First-principles data

Compound & Space group & Case & Theory & Remark & Highest zone-center phonon [cm-1] & experiment \\
\hline
trigonal Se & P3221 & +0.8% biaxial strain in the (0001) plane & PBEsol+D3 & without LO-TO splitting & 201 & unstrained Se (trigonal, P3121): highest zone-centre phonon 233 cm⁻¹ (vibrational spectroscopy) \\
hafnium zirconium niobium oxide (HfZr$_{2}$NbO$_{8}$) & P$\bar{4}$m2, no. 115 & - & PET-OMat-S (machine-learned potential) & without LO-TO splitting & 673 & - \\
Ga3Al2As4Sb & R3m & - & PET-MAD-S 1.6 (machine-learned potential) & without LO-TO splitting & 378 & - \\
alpha-zirconium & P6$_{3}$/mmc, no. 194 & - & PBEsol & without LO-TO splitting & 162 & - \\